Q: What does r²SCAN+U give for Ag₂Fe₂ZrO₅ [P1]?
A: The atomic volume is 12.4 Å³ per atom.

As measured, PdTe (P63/mmc) has a volume of 21.17 Å³/atom (diffraction).
Task: estimate the r2SCAN meta-GGA result for kotulskite (palladium monotelluride) [P6₃/mmc].
Answer: atomic volume 21.7 Å³ per atom

Q: What does r²SCANh give for Cs₆MgTl₆Sn₆ [R3̄]?
A: The atomic volume is 41.6 Å³ per atom.

Q: What does HSE06 hybrid DFT give for Ra₄BaThNb₂O₁₂ [C2/m] (spin-restricted)?
A: The atomic volume is 17.1 Å³ per atom.